DFT results

## alpha-Li₂O, gap: G0W0, wavelength: 589, thickness: 500
r²SCAN with independent particles and G0W0's gap, at 589 nm results
refractive index at a wavelength of 589 nm: 1.57
Δn(589 nm): 0.000
experiment: refractive index 1.644 (cubic, at 589 nm, 298 K)

## tavorite-type LiTiO(PO₄)
DFT (r2SCAN) results
atomic volume: 11 Å³ per atom
experiment: volume 10.91 Å³/atom (diffraction)

## MgZnSe₂ [P4̄m2]
r²SCAN+rVV10 results
atomic volume: 23 Å³ per atom

## LaSBr [P2₁/c], (1 0 0) surface plane
r²SCAN+D4 results
valence band maximum below the vacuum level: 6.5 eV